{"compound": "NbSeSBr₂", "space_group": "#12", "system": "Sb_S, substituted fraction x = 1/6", "method": "PBE+D3(BJ)", "net spin magnetisation per cell [μ_B]": 0.999, "largest on-site spin moment [μ_B]": 0.315}
{"compound": "Ge₄Si₃C", "space_group": "#156", "method": "GGA-PBE", "a [Å]": 3.798, "cell parameter along the c axis [Å]": 12.60, "crystal density [g cm⁻³]": 4.080, "average nearest-neighbor distance ⟨dNN⟩ [Å]": 2.268, "minimum atomic pair distance r_min [Å]": 2.036}
{"compound": "defect chalcopyrite Al₂CdTe₄", "system": "Al_Cd[0], 35-atom simulation cell, with respect to the elemental phases", "method": "MACE-MPA-0 (machine-learned potential)", "formation energy [eV]": 0.45}
{"compound": "SnHfGe₄Si₂O₁₆", "space_group": "#12", "method": "HSE06@PBE", "calculated energy band gap [eV]": 4.02}
{"compound": "Bi₅SrBaSb", "space_group": "#123", "method": "GGA-PBEsol", "remark": "doubtful", "density of states within about 0.4 eV of the Fermi energy [states/eV per atom]": 0.555}
{"compound": "Al₃AuLa(100)", "space_group": "#107", "system": "8.7-Å-thick slab", "method": "GGA-PBEsol", "E_vac − EF [eV]": 4.08}
{"compound": "NiLiO₂(100)", "space_group": "#12", "system": "4.7-Å-thick slab", "method": "GGA-PBEsol", "E_vac − E_CBM [eV]": 6.48}
{"compound": "AgLi₅Cl₆", "space_group": "#12", "system": "Vac_Li[0] (site 3 of 3), 24-atom simulation cell", "method": "LDA", "mean outward NN displacement Δr around the defect [Å]": 0.044, "maximum host-atom displacement [Å]": 0.150}
{"compound": "Fe2GeSi", "space_group": "P-6m2", "system": "Ga substituting for Si (site 1 of 3), 1 in 9", "method": "GGA-PBEsol", "density of states within about 0.4 eV of the Fermi energy [states/eV per atom]": 0.764, "spin polarization ratio near the Fermi energy [%]": -56.93, "net spin magnetisation per cell [μ_B]": 21.93, "largest on-site spin moment [μ_B]": 1.296}
{"compound": "RbFeMo2O8", "space_group": "P-3m1", "system": "(10-10) surface, 9.7 Å film", "method": "LDA", "average nearest-neighbor distance ⟨dNN⟩ [Å]": 1.805, "slab thickness d between the centres of the outermost atoms [Å]": 7.656, "minimum atomic pair distance r_min [Å]": 1.645}
{"compound": "PbSe", "space_group": "Cmcm", "system": "sheet, 3 layers", "method": "PW91", "calculated energy band gap [eV]": 0.96, "experimental value": "bulk PbSe (phase not stated): band gap 0.26 eV (direct, at L point)"}
{"compound": "Zr₂Hf₃N₅", "space_group": "#12", "system": "C_N (next to 6 Hf), substituted fraction x = 1/15", "method": "r²SCAN", "density of states within about 0.4 eV of the Fermi energy [states/eV per atom]": 0.287}
{"compound": "CuAu-ordered InAlAs₂", "method": "LAK", "calculated energy band gap [eV]": 1.35}
{"compound": "2H-WSSe", "system": "nanosheet, 2-layer", "method": "PBE+D3(BJ)", "energy of cleavage [J/m²]": 0.64}
{"compound": "AlGa₃As₄(010)", "space_group": "#8", "system": "10.2-Å-thick slab", "method": "GGA-PBE", "surface formation energy [J/m²]": 0.61}
{"compound": "Al₂PAs", "space_group": "#115", "system": "Ge_P, substituted fraction x = 1/8", "method": "GGA-PBE", "remark": "doubtful: it includes the strain energy of another functional's geometry", "ΔE_sub [eV]": 2.20}
{"compound": "ZrWN2", "space_group": "P-6m2", "system": "As substituting for N (next to 3 W and 2 Zr), 1 in 16", "method": "LAK", "density of states within about 0.4 eV of the Fermi energy [states/eV per atom]": 0.427}
{"compound": "ZrN", "space_group": "P63/mmc", "system": "(10-10) surface, 8.2 Å film", "method": "GGA-PBE", "remark": "doubtful: it includes the strain energy of another functional's geometry", "surface formation energy [J/m²]": 2.08}
{"compound": "KC", "space_group": "#71", "method": "GGA-PBEsol", "mean atomic volume [A^3/atom]": 25.2, "experimental value": "KC (C2/m): volume 32.07 Å³/atom (diffraction)"}
{"compound": "ScAlN2", "space_group": "C2/m", "method": "GGA-PBEsol", "calculated width of the largest electronic gap close to EF [eV]": 0.692, "calculated ε(lowest unoccupied) − ε(highest occupied) [eV]": 0.692}
{"compound": "Zr₂Hf₂Si₄Se₃S", "space_group": "#107", "method": "GGA-PBE", "E_form [eV/atom]": -1.07}
{"compound": "Cd5SSe4", "space_group": "R3m", "method": "GGA-PBE", "a [Å]": 4.346, "cell parameter along the c axis [Å]": 53.27}
{"compound": "C", "system": "P substituting for C in a sheet, 1 in 32", "method": "HSE", "E_vac − E_CBM [eV]": 3.99}
{"compound": "Ti2HfCN2", "space_group": "P3m1", "system": "neutral Ti vacancy (next to 6 N), under +2.4% of biaxial strain in the (0001) plane, 24-atom cell, from the pure elements", "method": "GGA-PBEsol", "formation energy [eV]": 4.28}